DFT results

- ZrSiGeO6 (space group P2, No. 3): DFT (LDA) calculated bandgap 4.2 eV
- B1 lead telluride(110) slab, 11.6 Å slab: PBE0@PBE calculated bandgap 1.3 eV; vs expt.: bulk PbTe (cubic, Fm-3m): band gap 0.31 eV (298 K)
- hcp nickel(10-10) slab, 12.9 Å slab: DFT-PBE calculated bandgap 0.0 eV; vs expt.: bulk Ni (Fm-3m): band gap 0 eV (a metal, no gap)
- MnP-type MoAs (space group Pnma), (001) surface, 9.7 Å film: DFT-PBE calculated bandgap 0.0 eV
- NiAl (nickel monoaluminide), (11-20) slab, approximately 8 Å thick, {110} in cubic notation, with tin replacing the outermost aluminum: DFT-r2SCAN calculated bandgap 0.0 eV
- LiZnP (lithium zinc phosphide), (110) slab, t ≈ 14 Å, outermost Li atoms replaced with In: PW91 calculated bandgap 0.8 eV
- Al2O3 (space group R3m), (11-20) surface, 9.1 Å film: HSE06@PBE calculated bandgap 5.1 eV; vs expt.: bulk Al2O3 (phase not stated): band gap 8.8 eV (approximate)
- Al2TeSe, sheet: HSE06+D3(BJ) calculated bandgap 2.2 eV
- HfTiO4 (space group P21212): DFT-HSE06 calculated bandgap 4.3 eV; vs expt.: HfTiO4 (orthorhombic, Pbcn): optical gap 3.42 eV (film, as deposited, indirect allowed transition, XPS Hf:Ti 0.48:0.52, optical absorption)
- LiRuIn2(110) slab (space group Fm-3m, No. 225), 6.8 Å slab: DFT-r2SCAN calculated bandgap 0.0 eV
- 3C-aluminum nitride: HSE06@PBE calculated bandgap 4.6 eV; vs expt.: band gap 5.4 eV (zincblende, 298 K)
- SrCdSbF (space group P4/nmm), (100) surface, 4.4 Å film: HSE06@PBE calculated bandgap 0.9 eV